Q: What does DFT (PBEsol) give for body-centered cubic niobium metal (at 12 gigapascals)?
A: The density of states within about 0.2 eV of the Fermi level is 1.398 states/eV per atom, the mean Fermi velocity is 6.012 10⁵ m/s, the Drude plasma energy (mean over directions) is 9.967 eV and the resistivity times mean free path, ρλ (mean over directions) is 3.655 10⁻¹⁶ Ω m².
In the lab, Nb (Im-3m) at ambient pressure shows a plasma energy of 7.91 eV (from infrared Drude fit, optical) and a product of resistivity and mean free path of 3.7 10⁻¹⁶ Ω m² (the empirical constant of Goodman and Kuhn).

Q: What does DFT (PBE) give for chalcopyrite LiInTe2 (I-42d)?
A: The electron effective mass is 0.20 electron masses.

Q: What does DFT (PBE) give for CsNbO$_{3}$ (caesium niobate) (Amm2)?
A: The static dielectric constant is 7.8.

Q: What does PET-OMAD-S (machine-learned potential) give for ordered Hf$_{0.25}$Ti$_{0.75}$O$_{2}$ (Cm)?
A: The volume is 12.4 Å³ per atom.

Task: estimate the rev-vdW-DF2 result for WO$_{2}$Cl$_{2}$ (tungsten dioxydichloride) (Pmc2$_{1}$) (-3% strain along [100], no Poisson relaxation) (remark: doubtful).
Answer: electron effective mass 0.66 electron masses

Task: estimate the DFT (PBE) result for ordered Ga$_{1.5}$Al$_{0.5}$O$_{3}$ (Cm) (-2.4% isotropic strain within the (100) plane).
Answer: calculated smallest direct gap 2.674 eV
Experiment gives Ga1.5Al0.5O3 (alloy, monoclinic beta, C2/m) a band gap of 5.15 eV (film, XPS energy loss onset).

Task: estimate the DFT (PBE) result for TaGe (P6$_{3}$/mmc) (4 GPa, relaxed from the NiAs prototype).
Answer: volume 16.8 Å³ per atom

Q: What does MACE-MPA-0 (machine-learned potential) give for ScBiIn2O6 (P-3m1)?
A: The formation energy is -2.03 eV per atom.

Task: estimate the PBE+D3(BJ) result for Ga3Al3P5As (Pmm2) (remark: doubtful: it includes the strain energy of another functional's geometry).
Answer: formation energy -0.46 eV per atom

Q: What does GFN1-xTB (tight binding) give for SnC8Si (P1) (P1 order with 80% unlike pairs)?
A: The electron effective mass is 0.98 electron masses.

Task: estimate the hybrid DFT (HSE06) result for VCrSe$_{4}$ (Imma) (at 1 gigapascals).
Answer: magnetic moment 0.60 μB per atom

Task: estimate the DFT (r2SCAN) result for hcp Cu (P63/mmc).
Answer: volume 11.5 Å³ per atom
In the lab, Cu (Fm-3m) shows a volume of 11.83 Å³/atom (diffraction).